Calculated properties

ZnCdMgTe₃ (space group Imm2), Te-site Cl (next to 2 Mg and 2 Zn), 1 out of 15 by DFT (LDA) → theoretical largest E_g near the Fermi energy 1.246 eV, theoretical electronic gap between occupied and empty levels 0.000 eV
W₂S₃Te, W-site vanadium (next to 5 S and 1 Te) in a sheet, 1 out of 12 by DFT-PBEsol → theoretical largest E_g near the Fermi energy 1.356 eV, theoretical electronic gap between occupied and empty levels 0.000 eV
Cr₃B₂ (space group P4/mbm), neutral H in an interstitial position, B-rich limit, 30-atom supercell by optB86b-vdW (remark: doubtful: it includes the strain energy of another functional's geometry) → ΔE_f 0.71 eV
Pd₂BaP₄ (space group I4/mmm), P-site S, 1 out of 16 by r²SCAN+D3(BJ) → energy of substitution 0.41 eV
ZnBeTe₂ (space group P3m1), (112̄0) slab, 4.1 Å thick film by DFT-r2SCAN → ionisation energy 6.04 eV
Au₆NiPd (space group I4/mmm), (100) slab, 4.0 Å thick film by DFT-PBEsol (remark: doubtful) → electron spin polarization in an energy window around E_F -66.09 %
VNb₄C₅ (space group C2/m), C-site Si (next to 4 Nb and 2 V), 1 out of 15 by DFT-r2SCAN → DOS within ~0.4 eV of E_F 0.376 states/eV per atom
TiTaVNbO8 (space group Pmm2) by AM05 → total magnetic moment per atom 0.21 μ_B/atom
Zn₃Au₂Ni (space group P4/mmm), (101) slab, 8.6 Å thick film by WC → theoretical band gap 0.00 eV
VNb₂HfN₄ (space group P3m1), (112̄0) slab, 4.4 Å thick film by DFT-r2SCAN → ⟨d_NN⟩ 1.984 angstrom, slab thickness between the outermost nuclei 2.959 angstrom, minimum nearest-neighbour distance 1.878 angstrom
Ru₃Hf₅ (space group P4/mmm), Ru-site Ir (site 1 of 2), 1 out of 12 by DFT-r2SCAN → energy of substitution -0.62 eV
Y₄SiGeS₂ (space group I4̄m2) by MACE-MPA-0 (machine-learned potential) → formation energy per atom -1.48 eV atom⁻¹
PtMn₃Nb₂ (space group R3̄m) by DFT-PBEsol → unit-cell parameter a 4.728 angstrom, lattice constant c 12.62 angstrom
MoTaZr₂C₄ (space group R3m), (112̄0) slab, 4.8 Å thick film by optB88-vdW (remark: doubtful: it includes the strain energy of another functional's geometry) → γ_surf 3.33 J m-2
AuSbTe (space group C2/c), (110) slab, 8.4 Å thick film by HSE12 → ionisation energy 5.21 eV
1T-PdSe₂ (space group P3̄m1), (112̄0) slab, 3.8 Å thick film by DFT-PBEsol (remark: doubtful) → work function 4.41 eV [experiment: PdSe2 (puckered pentagonal layered, Pbca): work function = 4.88 eV (film, 20 layers, Kelvin probe force microscopy)]